DFT results

Q: What does SevenNet-l3i5 (machine-learned potential) give for hexagonal CoPdGe (space group P-62m) (remark: without LO-TO splitting)?
A: The highest Γ-point phonon frequency is 266 cm^-1.

Task: estimate the MACE-MPA-0 (machine-learned potential) result for Ti2FePt3 (space group R-3m) (remark: without LO-TO splitting).
Answer: highest Γ-point phonon frequency 335 cm^-1

Task: estimate the PET-OMat-S (machine-learned potential) result for trigonal NbCrN2 (space group P3m1) (remark: without LO-TO splitting).
Answer: highest Γ-point phonon frequency 557 cm^-1

Task: estimate the PBEsol result for orthorhombic SnSi2Ge3 (space group Imm2) (+1% uniaxial strain along [001]) (remark: without LO-TO splitting).
Answer: highest Γ-point phonon frequency 398 cm^-1

Task: estimate the PBEsol result for tetragonal strontium metaniobate (SrNb2O6) (space group P4/mmm) (+2.25% biaxial strain in the (001) plane) (remark: without LO-TO splitting).
Answer: highest Γ-point phonon frequency 867 cm^-1

Task: estimate the r2SCAN result for orthorhombic ordered Hf0.25Zr0.25Ti0.5O2 (space group Cmm2) (+1% uniaxial strain along [100], other dimensions held) (remark: without LO-TO splitting).
Answer: highest Γ-point phonon frequency 791 cm^-1

Task: estimate the PET-OMat-S+D3(BJ) (machine-learned potential) result for anatase TiO2 (space group I41/amd) (+2% uniaxial strain along [110], other dimensions held) (remark: without LO-TO splitting).
Answer: highest Γ-point phonon frequency 596 cm^-1
As measured, unstrained TiO2 (anatase, I41/amd) has a highest zone-centre phonon of 639 cm⁻¹ (powder, Raman).

Q: What does PBE+D3(BJ) give for tetragonal CuSnO2 (space group P4mm) (remark: without LO-TO splitting)?
A: The highest Γ-point phonon frequency is 520 cm^-1.

Q: What does SCAN give for tetragonal RuAl2 (space group I4/mmm) (+1% uniaxial strain along [100]) (remark: without LO-TO splitting)?
A: The highest Γ-point phonon frequency is 463 cm^-1.

Q: What does PBE give for orthorhombic ordered Na0.5Li0.5C (space group Imm2) (+1% biaxial strain in the (010) plane) (remark: without LO-TO splitting)?
A: The highest Γ-point phonon frequency is 1874 cm^-1.

Task: estimate the PET-MAD-S 1.6 (machine-learned potential) result for Sn2NF4I (space group Pmmm) (remark: without LO-TO splitting).
Answer: highest Γ-point phonon frequency 789 cm^-1

Q: What does PET-MAD-S 1.6 (machine-learned potential) give for tetragonal Ca3Zr3In2N2 (space group P-4m2) (remark: without LO-TO splitting)?
A: The highest Γ-point phonon frequency is 514 cm^-1.